Computed values

Compound; Symmetry; System; measured; Method; Cell volume per atom [Å^3/atom]
trigonal Li₃LaBi₂; P3̄m1; -; volume 24.06 Å³/atom (200 K, diffraction); PET-OMat-S (machine-learned potential); 24.7
monoclinic WMo₃O₁₂; Pm; +2.4% equibiaxial strain in (001); -; rVV10; 13.1
rhombohedral Zn₂SSe; R3m; -; -; DFT-PBEsol; 20.8
monoclinic RuCo₂NiSi₈; P2/m; -1.2% equibiaxial strain in (100); -; SevenNet-l3i5 (machine-learned potential); 13.4
rhombohedral Mg₂Ni₃P; R3̄m; +1% axial strain in the [0001] direction; -; DFT-PBE; 13.1
P-gold monobromide; -; -1.6% equibiaxial strain in (001); unstrained AuBr (P42/ncm): volume 28.02 Å³/atom (diffraction); rev-vdW-DF2; 27.4
NbMoCN; P3m1; -; -; SevenNet-l3i5 (machine-learned potential); 11.1
rhombohedral Ti₃Hf₂C₂N₃; R3m; -1.2% equibiaxial strain in (0001); -; PET-OMat-S (machine-learned potential); 10.6
monoclinic Cu₄In₃GaO₈; P2/m; +1% axial strain in the [100] direction; -; DFT-PBEsol; 13.0
α-PbO2-type germanium oxide; -; -; GeO2 (P42/mnm): volume 9.21 Å³/atom (diffraction); r²SCAN+D3(BJ); 9.1
rhombohedral Sn₂SSe; R3̄m; -1% equibiaxial strain in (112̄0); -; LAK; 27.4
tetragonal Pb₂HfZrO₆; P4mm; -0.8% equibiaxial strain in (110); -; SevenNet-l3i5+D3(BJ) (machine-learned potential); 14.4